GGA-PBEsol gives orthorhombic Co3MoN4 [Pmn21] a lowest zone-center optical phonon frequency (negative if imaginary) of -74.30 cm⁻¹.
SevenNet-0+D3(BJ) (machine-learned potential) predicts that rhombohedral CaS2O6 [R3] has an elastic tensor component C44 of 6.21 GPa and a ν_H of 0.260.
rev-vdW-DF2 gives monoclinic Ba3Pd3Zn3GaSi2 [Cm] (remark: doubtful: it includes the strain energy of another functional's geometry) a formation energy per atom of -0.48 eV/atom.
HSE gives tetragonal MgHgSi2P4 [I-4] a lattice parameter a of 5.667 angstrom, a cell parameter along the c axis of 10.43 angstrom, a density of 4.016 g cm⁻³, an average nearest-neighbor distance ⟨d_NN⟩ of 2.326 angstrom and a mean interatomic distance between silicon and its 4 nearest neighbouring atoms of 2.253 angstrom.
r²SCAN gives tetragonal HfRuVSi2 [I-4m2] (remark: doubtful; without LO-TO splitting) a maximum zone-center phonon frequency (no LO-TO splitting) of 516 cm⁻¹.
evGW0@r2SCAN gives trigonal WSSe [P-3m1] (biaxial ε_∥ = -1.6%, (0001) plane) a calculated energy band gap of 1.41 eV. Experiment gives WSSe (P3m1) an optical gap of 1.9 eV (film, 1 layer, 0 K, photoluminescence).
LDA predicts that tetragonal TiVC [P4/nmm] has a mean atomic volume of 11.2 Å^3/atom.
GGA-PBEsol predicts that Ca2WO5 [C2] (remark: without LO-TO splitting) has a maximum zone-center phonon frequency (no LO-TO splitting) of 815 cm⁻¹.